Computed values

We ran MACE-MPA-0 (machine-learned potential) on Zn₂Co₆CSe (P4/mmm, #123) (remark: without LO-TO splitting) and found that its ω_max(Γ) is 916 cm-1.
We ran PET-OMAD-S+D3(BJ) (machine-learned potential) on GaInSeTe (R3m, #160) (remark: without LO-TO splitting) and found that its ω_max(Γ) is 257 cm-1.
When GaInS₂ (P-6m2, #187) is calculated with PET-OMat-S+D3(BJ) (machine-learned potential) (remark: without LO-TO splitting), the ω_max(Γ) is 330 cm-1.
We ran DFT-PBEsol on GeSi₂ (Imm2, #44) ((001) biaxial strain, ε = -0.8%) (remark: without LO-TO splitting) and found that its ω_max(Γ) is 484 cm-1.
We ran DFT-r2SCAN on Ru₂CeSi₂ (I4/mmm, #139) (biaxially strained by -1.5% in the (001) plane, cell otherwise fixed) (remark: without LO-TO splitting) and found that its ω_max(Γ) is 411 cm-1.
We ran RPBE on Pb₂RbPBr₂ (P-6m2, #187) ((0001) biaxial strain, ε = +1%) (remark: without LO-TO splitting) and found that its ω_max(Γ) is 188 cm-1.
We ran DFT-PBE on tetragonal ZrOS (P4/nmm) (-3% uniaxial strain along [110], other dimensions held) (remark: without LO-TO splitting) and found that its ω_max(Γ) is 600 cm-1.
We ran SevenNet-l3i5 (machine-learned potential) on Co₃Cd₃Mg₂O₈ (Pm, #6) (remark: not the ground state; without LO-TO splitting) and found that its ω_max(Γ) is 500 cm-1.
When NbP (I41md) (-2% biaxial strain in the (110) plane) is calculated with DFT-PBEsol (remark: without LO-TO splitting), the ω_max(Γ) is 409 cm-1. As measured, unstrained NbP (I41md) has a highest zone-centre phonon of 391 cm⁻¹ (single crystal, Raman at room temperature).
When TaSi₃Ge₄ (P-43m, #215) is calculated with DFT-PBE (remark: without LO-TO splitting), the ω_max(Γ) is 348 cm-1.
When Al₂ZnO₄ (Fd-3m, #227) (in the CdAl₂O₄ lattice) is calculated with DFT-PBEsol (remark: without LO-TO splitting), the ω_max(Γ) is 655 cm-1. Measurements on unstrained Al2ZnO4 (Fd-3m) find a highest zone-centre phonon of 758 cm⁻¹ (single crystal, Raman).
We ran MACE-MPA-0 (machine-learned potential) on CaPbRu2O6 (I-42m) (remark: without LO-TO splitting) and found that its ω_max(Γ) is 582 cm-1.
We ran SevenNet-l3i5 (machine-learned potential) on KLaRu2O6 (P4/mmm) (remark: without LO-TO splitting) and found that its ω_max(Γ) is 583 cm-1.
We ran SevenNet-0 (machine-learned potential) on a two-dimensional crystal of FeTe (remark: without LO-TO splitting) and found that its ω_max(Γ) is 258 cm-1.
When Sn3SiO8 (R-3) (on the lattice of Sn3GeO8) is calculated with DFT-PBE (remark: without LO-TO splitting), the ω_max(Γ) is 648 cm-1.
We ran SevenNet-0 (machine-learned potential) on AlGaSc₂O₆ (Cm, #8) (remark: without LO-TO splitting) and found that its ω_max(Γ) is 733 cm-1.
We ran Stillinger-Weber (force field) on ZnHgSTe (R3m, #160) (remark: without LO-TO splitting) and found that its ω_max(Γ) is 400 cm-1.
When NbSi3C4 (P3m1) is calculated with PET-MAD-S 1.6 (machine-learned potential) (remark: without LO-TO splitting), the ω_max(Γ) is 847 cm-1.
When MoSnS₄ (P-6m2, #187) is calculated with DFT (LDA) (remark: without LO-TO splitting), the ω_max(Γ) is 433 cm-1.
When fluorite-type CoSi₂ (uniaxial strain ε = +2% along [111]) is calculated with GFN1-xTB (tight binding) (remark: without LO-TO splitting), the ω_max(Γ) is 333 cm-1.
We ran DFT-r2SCAN on a sheet of Mo2Te3S (+2.4% biaxial strain in its plane) (remark: without LO-TO splitting) and found that its ω_max(Γ) is 365 cm-1.
When GaInMg₃O₆ (R3m, #160) is calculated with SevenNet-l3i5 (machine-learned potential) (remark: without LO-TO splitting), the ω_max(Γ) is 638 cm-1.
When YSrNa₃Se₄ (P-43m, #215) is calculated with PET-OMat-S (machine-learned potential) (remark: without LO-TO splitting), the ω_max(Γ) is 227 cm-1.
When MoSSe (P-6m2) is calculated with GFN1-xTB (tight binding) (remark: doubtful: it relaxed to a cell whose proportions differ from the given one's by over 8%; without LO-TO splitting), the ω_max(Γ) is 390 cm-1. As measured, MoSSe (P3m1) has a highest zone-centre phonon of 442 cm⁻¹ (film, 1 layer, 10 K, Raman).